{"compound": "TaNb₂Pd₂", "space_group": "I4/mmm, no. 139", "method": "DFT-r2SCAN", "volume per atom [Å³ per atom]": 16.8}
{"compound": "NaBF4", "space_group": "I41/a", "experiment": "NaBF4 (Cmcm): volume = 12.11 Å³/atom (diffraction)", "method": "DFT-r2SCAN", "volume per atom [Å³ per atom]": 10.7}
{"compound": "CoGe", "space_group": "P6̄2m, no. 189", "method": "DFT-PBE", "volume per atom [Å³ per atom]": 14.0}
{"compound": "AgGaSiTe₄", "space_group": "I4̄, no. 82", "method": "r2SCAN+rVV10", "volume per atom [Å³ per atom]": 30.2}
{"compound": "K₂Au₂SnS₄", "space_group": "P1̄, no. 2", "experiment": "volume = 26.85 Å³/atom (diffraction)", "method": "r2SCAN+rVV10", "volume per atom [Å³ per atom]": 26.4}
{"compound": "AcGaO₃", "space_group": "Pm3̄m, no. 221", "method": "DFT-r2SCAN", "volume per atom [Å³ per atom]": 12.3}
{"compound": "SeIBr₂", "space_group": "Imm2, no. 44", "method": "r2SCAN+rVV10", "volume per atom [Å³ per atom]": 33.1}
{"compound": "CaCuAl", "space_group": "P6̄m2, no. 187", "method": "DFT-PBEsol", "volume per atom [Å³ per atom]": 20.6}